With DFT (PBE), we obtain for Co₂SnSi (Imm2) (-3% biaxial strain in the (100) plane) a longest distance from Sn to its first shell of neighbours of 2.656 Å and a strain normal to the (100) plane of 2.424 %. With PW91, we obtain for TaZrTe₄ (P2/m) (remark: doubtful: it includes the strain energy of another functional's geometry) an energy of formation of -0.59 eV per atom. Calculations on Si₂GeSn (P-4m2) (-1% biaxial strain in the (001) plane) with PET-MAD-S 1.6 (machine-learned potential) yield an energy relative to the unstrained cell of 1.630 meV/atom and a mean in-plane stress, positive in tension of -1.092 GPa. With DFT (r2SCAN), we obtain for FeCoPd2 (I-4m2) a net moment of 1.42 μB per atom. Calculations on Y₂ScInN₄ (R3m) with MACE-MPA-0+D3(BJ) (machine-learned potential) yield a lowest optical phonon at the zone centre (negative if imaginary) of 81.06 cm⁻¹. Calculations on NbTe₂ (R3m) (at 8 GPa) with PBE+D3(BJ) yield a lattice constant a of 3.495 Å, a lattice constant c of 19.16 Å, a density of 8.557 g/cm³, a mean distance to the nearest neighbour of 2.738 Å and a mean distance from the Te site to its 3 nearest neighbours of 2.739 Å. In experiments on NbTe2 (monoclinic, distorted octahedral, C2/m) at ambient pressure, the density is 7.37 g/cm³. With PBE0@PBE, we obtain for SiO2 (P6222) (-0.5% biaxial strain in the (0001) plane) a theoretical band gap of 8.21 eV. In the lab, unstrained SiO2 (amorphous, fused silica) shows a band gap of 8.9 eV. With DFT (LDA), we obtain for Ga2AlAs3 (P3m1) (on the lattice of In2AlAs3) (remark: without LO-TO splitting) a top optical phonon of 313 cm⁻¹. Calculations on CaCdZn (Ima2) (-1.5% biaxial strain in the (001) plane) with PET-OMAD-S (machine-learned potential) yield an energy relative to the unstrained cell of 3.225 meV/atom and a mean in-plane stress, positive in tension of -1.475 GPa. With MACE-MPA-0+D3(BJ) (machine-learned potential), we obtain for Sc₄In₂GaAlN₈ (Cm) (+3% uniaxial strain along [010]) an energy relative to the unstrained cell of 9.650 meV/atom and a uniaxial stress, positive in tension of 9.122 GPa. Calculations on ZrTiPb₂ (Pmma) (+1% uniaxial strain along [100]) with DFT (LDA) yield a lattice constant a of 8.346 Å, a lattice constant b of 4.086 Å, a lattice constant c of 5.019 Å, a density of 10.74 g/cm³, a mean distance to the nearest neighbour of 2.921 Å and a shortest distance from Ti to its first shell of neighbours of 2.921 Å. Calculations on LiAuRe₂O₈ (I-4) with PBE+U (remark: doubtful) yield a hole mass (harmonic mean over directions) of 2.057 m_e. Calculations on Sc₄GaN₅ (R-3m) with MACE-MPA-0+D3(BJ) (machine-learned potential) yield an elastic constant C44 of 131.2 GPa, a Poisson's ratio (Hill average) of 0.226, a longitudinal speed of sound in a polycrystal of 9.173 km/s, a transverse speed of sound in a polycrystal of 5.457 km/s and an elastic Debye temperature of 813.3 K. Calculations on Heusler MnRu₂Si with DFT (PBEsol) (remark: without LO-TO splitting) yield a top optical phonon of 308 cm⁻¹. With HSE06@PBE, we obtain for SnGeSi10 (Cm) a theoretical smallest direct gap of 1.422 eV. Calculations on YLuAl2O6 (P-3m1) (-0.8% biaxial strain in the (10-10) plane) with DFT (PBE) yield a mean electron mass of 0.38 electron masses. Calculations on CaH₂GeO₄ (I-42d) with DFT (PBEsol) yield a hole mass (harmonic mean over directions) of 2.567 m_e. Calculations on HfZrCN (P3m1) with rSCAN yield a volume of 12.6 Å³ per atom. With DFT (PBE), we obtain for Ca₂SnO₄ (Pbam) a volume of 13.6 Å³ per atom. In the lab, it shows a volume of 13.02 Å³/atom (diffraction). With DFT (PBEsol), we obtain for cubic SnP a mean Fermi velocity of 13.62 10⁵ m/s, a shear modulus (Hill average) of 46.18 GPa, a Young's modulus (Hill average) of 116.8 GPa, an elastic constant C11 of 185.4 GPa, an elastic constant C12 of 31.47 GPa and an elastic constant C44 of 32.38 GPa. Calculations on SrAl₂TiO₆ (P4/mmm) with hybrid DFT (HSE06) yield a theoretical band gap of 1.30 eV. With r2SCAN+rVV10, we obtain for rhombohedral Bi2Se3 (R-3m) an energy of formation of -0.44 eV per atom. When it is measured, the formation enthalpy is -139.6 kJ/mol (powder, 298 K, EMF of concentration cells). With SevenNet-0+D3(BJ) (machine-learned potential), we obtain for HfZrGeTiO₈ (I-4) a volume of 10.6 Å³ per atom. Calculations on Sr₂CuO₂I₂ (I4/mmm) (-2.4% uniaxial strain along [110], other dimensions held) with DFT (LDA) (remark: doubtful) yield a density of states within about 0.2 eV of the Fermi level of 0.188 states/eV per atom.